First-principles data

Calculations on RbAlTe2 in C2/c with DFT (LDA) yield a V/N of 35.5 A^3/atom.
With DFT (r2SCAN), we obtain for Ge7Si in Cm a V/N of 22.4 A^3/atom.
Calculations on BaCaBeSb2 in Cmc2_1 ((100) biaxial strain, ε = -1.6%) with DFT (r2SCAN) yield a V/N of 29.5 A^3/atom.
Calculations on WO2 in Fm-3m (at 15 GPa) with PET-MAD-S 1.6 (machine-learned potential) yield a V/N of 9.2 A^3/atom. In experiments on WO2 (P21/c) at ambient pressure, the volume is 11.09 Å³/atom (diffraction).
With DFT (r2SCAN), we obtain for Cd2SnSiP4 in I-4 ((110) biaxial strain, ε = -2.4%) a V/N of 22.6 A^3/atom.
Calculations on Al2NP in P3m1 ((0001) biaxial strain, ε = -0.5%) with PET-OMAD-S (machine-learned potential) yield a V/N of 14.8 A^3/atom.
Calculations on Y6NbSe12 in R-3 with DFT (r2SCAN) yield a V/N of 26.8 A^3/atom.
Calculations on ordered FeSi0.5Ge0.5 in P4/mmm with DFT-PBEsol yield a V/N of 10.9 A^3/atom.
With DFT-PBEsol, we obtain for Cu2ZnGeTeS3 in Cm a V/N of 20.0 A^3/atom.
With PET-MAD-S 1.6 (machine-learned potential), we obtain for KTlHfF6 in P312 a V/N of 19.6 A^3/atom.
Calculations on CoAuCu in P3m1 with WC yield a V/N of 13.5 A^3/atom.
With r2SCAN+D3(BJ)-ATM, we obtain for Zn2HfO4 in Cmmm a V/N of 11.8 A^3/atom.
Calculations on Mg2SrO3 in P-3m1 with mBEEF yield a V/N of 11.7 A^3/atom.
Calculations on V6NiPt in Pm-3 with MS1 yield a V/N of 13.1 A^3/atom.
Calculations on wurtzite HgTe in P6_3mc with r2SCAN0 yield a V/N of 34.5 A^3/atom. In experiments on HgTe (F-43m), the volume is 34.01 Å³/atom (diffraction).
Calculations on WInO4 in Cmmm ((001) biaxial strain, ε = +3%) with PET-MAD-S 1.6 (machine-learned potential) yield a V/N of 12.4 A^3/atom.
With r2SCAN+rVV10+SOC, we obtain for AgPbSeF in P4/nmm ((001) biaxial strain, ε = -1.5%) a V/N of 19.6 A^3/atom.
With mBEEF, we obtain for Zr6AlC in R-3 a V/N of 20.2 A^3/atom.
With Stillinger-Weber (force field), we obtain for Cd2Zn3STe4 in R3m a V/N of 28.4 A^3/atom.
With PET-OMAD-S+D3(BJ) (machine-learned potential), we obtain for ordered CdSe0.6Te0.4 in Imm2 ((010) biaxial strain, ε = -0.8%) a V/N of 29.2 A^3/atom.
With DFT-PBEsol, we obtain for CsZnTlF4 in I4mm a V/N of 18.0 A^3/atom.
Calculations on Ta4Cr3 in P6/mmm with DFT-PBEsol yield a V/N of 15.1 A^3/atom.
With TM, we obtain for AlN in Fm-3m a V/N of 8.2 A^3/atom. Experimentally, AlN (P63mc) has a volume of 10.43 Å³/atom (diffraction).
With DFT-PBEsol, we obtain for BaSr2Pb3S6 in C2/m a V/N of 27.1 A^3/atom.
Calculations on LaAlO3 in Imma with DFT-PBEsol yield a V/N of 10.8 A^3/atom. In experiments on LaAlO3 (Pm-3m), the volume is 11.08 Å³/atom (diffraction).
With DFT (LDA), we obtain for Ti4NiAl in I422 a V/N of 15.0 A^3/atom.
Calculations on BaPb2F6 in Immm with r2SCAN+rVV10 yield a V/N of 17.8 A^3/atom.
With MACE-MPA-0 (machine-learned potential), we obtain for PtNi2Ga in I-4m2 a V/N of 12.8 A^3/atom.
Calculations on Ti4Fe in I4/m ((001) biaxial strain, ε = +1.6%) with DFT (r2SCAN) yield a V/N of 15.7 A^3/atom.
Calculations on CdPb3Sn2S6 in Pm (at 3 GPa) with DFT-PBEsol yield a V/N of 23.0 A^3/atom.
Calculations on Sn2PtS3Se3 in P3m1 with optB88-vdW yield a V/N of 23.8 A^3/atom.
Calculations on LaCu2Zn2 in I4/mmm ((110) biaxial strain, ε = +2%) with hybrid DFT (HSE06) yield a V/N of 19.0 A^3/atom.